GGA-PBEsol predicts that tetragonal ordered CoGa₀.₅Al₀.₅ (P4/mmm) has a phonon-limited resistivity at 300 K of 5.6 μΩ cm.
GGA-PBEsol gives cubic GaLu₃N (Pm-3m) a phonon-limited resistivity at 300 K of 23.0 μΩ cm.
GGA-PBEsol predicts that Zr2Mg (I4/mmm) (on the lattice of Zr2Cd) has a phonon-limited resistivity at 300 K of 33.9 μΩ cm.
GGA-PBEsol gives hexagonal ordered Zr₂In₀.₅Al₀.₅ (P-6m2) a phonon-limited resistivity at 300 K of 70.3 μΩ cm.
GGA-PBEsol predicts that cubic AlPdCuZr (F-43m) (cell parameters taken from ZrIrPdAl) has a phonon-limited resistivity at 300 K of 51.5 μΩ cm.
r²SCAN gives Pt3Rh (Cmmm) a phonon-limited resistivity at 300 K of 12.1 μΩ cm.
r²SCAN predicts that orthorhombic TaB (Cmcm) has a phonon-limited resistivity at 300 K of 9.0 μΩ cm. In experiments on it, the resistivity is 100 μΩ cm (orthorhombic, 298 K).
r²SCAN gives tetragonal AlZn₂SrSi (I4mm) a phonon-limited resistivity at 300 K of 15.6 μΩ cm.
r²SCAN gives rhombohedral V₂CGe (R3m) a phonon-limited resistivity at 300 K of 27.1 μΩ cm. In experiments on V2CGe (P63/mmc), the resistivity is 21 μΩ cm (295 K).
GGA-PBEsol predicts that tetragonal CuNi₂Ti (I-4m2) has a phonon-limited resistivity at 300 K of 9.9 μΩ cm.
r²SCAN predicts that orthorhombic Al₃Li (Cmmm) (cell parameters taken from ZnAl₃) has a phonon-limited resistivity at 300 K of 4.9 μΩ cm.
r²SCAN gives Heusler SnPd₂Sc a phonon-limited resistivity at 300 K of 49.7 μΩ cm. In the lab, SnPd2Sc (Fm-3m) shows a resistivity of 86.38 μΩ cm (polycrystal, 300 K, ac van der Pauw four-probe).
GGA-PBEsol predicts that WC-type NbN (P-6m2) (+1.5% shear strain between [11-20] and [1-100]) (remark: doubtful) has a phonon-limited resistivity at 300 K of 30.0 μΩ cm. In experiments on unstrained NbN (phase not stated), the resistivity is 78 μΩ cm.
GGA-PBEsol gives rhombohedral Cu₃Se₂ (R32) a phonon-limited resistivity at 300 K of 89.1 μΩ cm.
GGA-PBEsol predicts that Ti2VAlC2 (P3m1) (remark: doubtful) has a phonon-limited resistivity at 300 K of 37.8 μΩ cm.
r²SCAN gives tetragonal Al₅Pd₄Ni (P4/mmm) a phonon-limited resistivity at 300 K of 8.0 μΩ cm.
r²SCAN predicts that orthorhombic Nb₂HfSi₆ (C222) has a phonon-limited resistivity at 300 K of 16.4 μΩ cm.
GGA-PBEsol gives ZrTa3C4 (Pm-3m) a phonon-limited resistivity at 300 K of 16.7 μΩ cm.
r²SCAN gives tetragonal RuCoCaGe₂ (I-4m2) a phonon-limited resistivity at 300 K of 28.2 μΩ cm.
r²SCAN predicts that tetragonal ordered BaGa₀.₅Al₃.₅ (P-4m2) has a phonon-limited resistivity at 300 K of 27.2 μΩ cm.
GGA-PBEsol gives trigonal In₂CaGe₂ (P-3m1) a phonon-limited resistivity at 300 K of 39.9 μΩ cm.
GGA-PBEsol predicts that tetragonal W₄TiTa₃ (P4/mmm) has a phonon-limited resistivity at 300 K of 11.3 μΩ cm.
r²SCAN predicts that tetragonal Ni₂RuW (I4/mmm) has a phonon-limited resistivity at 300 K of 38.3 μΩ cm.
GGA-PBEsol predicts that Ag4In (C2/m) has a phonon-limited resistivity at 300 K of 4.5 μΩ cm.